DFT results

| crystal | symmetry | system | functional | remark | result | experimental value |
|---|---|---|---|---|---|---|
| H5NI2 | Imm2 | - | HSE06+D3 | without LO-TO splitting | ω_max(Γ) 3298 cm-1 | - |
| orthorhombic Hf₂SiGe | Pmn2₁ | - | r2SCAN | - | ΔEf -0.8 eV atom⁻¹ | - |
| cubic strontium indium oxide Sr₃InO | Pm3̄m | - | SevenNet-0 (machine-learned potential) | - | ΔEf -1.4 eV atom⁻¹ | - |
| trigonal In₃Al₃N₂As₄ | P3m1 | - | r2SCAN | - | near-Fermi-level density of states (DOS, window half-width ≈ 0.4 eV) 0.054 states/eV per atom | - |
| tetragonal magnesium tin antimonide Mg₄SnSb | P4/mmm | - | HSE06 | - | lowest ω_opt(Γ) (< 0 if imaginary) 74.78 cm-1 | - |
| orthorhombic Eu₂Pd₄AsP₃ | Amm2 | - | PBEsol | - | calculated energy band gap 0.0 eV | - |
| PbSnS2 | Amm2 | - | rVV10 | - | calculated lowest direct band-gap energy E_dir 0.819 eV | - |
| tetragonal Ga₂Se₂Te | I4₁md | +4.5% (100) biaxial strain, out-of-plane dimension fixed | r2SCAN | - | static dielectric constant ε0 9 | - |
| tetragonal BaGaGeF | P4/nmm | - | SG4 | - | ΔEf -1.7 eV atom⁻¹ | - |
| monoclinic magnesium palladium arsenide Mg₂Pd₃As | C2/m | - | r2SCAN | - | cell volume per atom 16 Å^3/atom | - |
| InGa2B2Bi5 | R3m | - | HSE06 | - | calculated energy band gap 0.0 eV | - |
| hexagonal LiZnP (lithium zinc phosphide) | P6₃mc | - | PBEsol | - | lowest ω_opt(Γ) (< 0 if imaginary) 117.0 cm-1 | - |
| 2H delafossite cuprous aluminate | - | +1% (112̄0) biaxial strain | r2SCAN | without LO-TO splitting | ω_max(Γ) 849 cm-1 | unstrained CuAlO2 (delafossite, R-3m): highest zone-centre phonon 767 cm⁻¹ (powder, Raman spectroscopy) |
| tetragonal Ba₂H₂AtCl | P4mm | - | PET-MAD-S 1.6 (machine-learned potential) | - | cell volume per atom 29 Å^3/atom | - |
| SrGaTaO5 | C2/c | - | SevenNet-l3i5 (machine-learned potential) | - | bulk modulus B0 109 GPa | - |
| hexagonal intermetallic BaAuSn | P6₃/mmc | - | PET-MAD-S 1.6 (machine-learned potential) | - | bulk modulus B0 43 GPa | - |